At the DFT (PBEsol) level, anatase-type ZrO2 (I41/amd) (+2% biaxial strain in the (001) plane, other dimensions held) (remark: without LO-TO splitting) shows a highest optical phonon frequency at Γ of 558 cm^-1. Experiment gives unstrained ZrO2 (monoclinic, P21/c) a highest zone-centre phonon of 753 cm⁻¹ (powder, Raman spectroscopy).